Calculated properties

Compound	Space group	Case	measured	Method	Remark	Result
ZrTaCSn	P-3m1	-	-	r2SCAN	-	electronic density of states near the Fermi level (within about 0.4 eV) 0.370 states/eV per atom
C6H16Cu2N2O12	P-1	at 1.5 GPa	C6H16Cu2N2O12 (P-1) at ambient pressure: volume = 9.22 Å³/atom (293 K, diffraction)	r2SCAN+rVV10	-	V/N 8.2 Å³/atom
Zr₃SSe₂Te₃	P3m1	-	-	SCAN	doubtful: it includes the strain energy of another functional's geometry	formation energy -1.30 eV per atom
GaS	R3̄m	+2% equibiaxial strain in (101̄0)	-	r2SCAN+rVV10	doubtful	electron band mass 0.54 mₑ
Ni₃PtLa₂	R3̄m	-	-	r2SCAN	-	bulk modulus 122 GPa
TlYSe₂	R3̄m	in the ScTlSe₂ lattice	-	PET-OMat-S (machine-learned potential)	-	bulk modulus 58 GPa
Al₉Cu₄Rh₂	P3̄m1	-	-	PBEsol	-	formation energy -0.46 eV per atom
Nd2InNO3	I4mm	-	-	mTASK	-	total magnetic moment per atom 0.86 μ_B/atom